Simulation summary

Q: What does PET-OMat-S (machine-learned potential) give for AlBi2Ga in P-4m2, tetragonal?
A: The atomic volume is 33.8 Å³/atom.

Q: What does DFT-LDA give for CGeSi2 in P-4m2, tetragonal?
A: The atomic volume is 14.5 Å³/atom.

Q: What does SevenNet-0 (machine-learned potential) give for cubic perovskite CaO3Sn?
A: The atomic volume is 13.4 Å³/atom.
In experiments on it, the volume is 12.28 Å³/atom (diffraction).

Task: estimate the GGA-PBEsol result for O8Si3Sn in Cmmm, orthorhombic.
Answer: atomic volume 8.9 Å³/atom

Task: estimate the GGA-PBE result for MgCdZn2O4 in Amm2.
Answer: atomic volume 14.0 Å³/atom

Q: What does PBE+D3(BJ) give for BiSbSe2Te in R3m?
A: The atomic volume is 28.9 Å³/atom.

Q: What does PBEsol+D3 give for Cd2SSe in Cm, monoclinic?
A: The atomic volume is 25.8 Å³/atom.

Q: What does SevenNet-0 (machine-learned potential) give for Mg2AsCl in R-3m?
A: The atomic volume is 21.7 Å³/atom.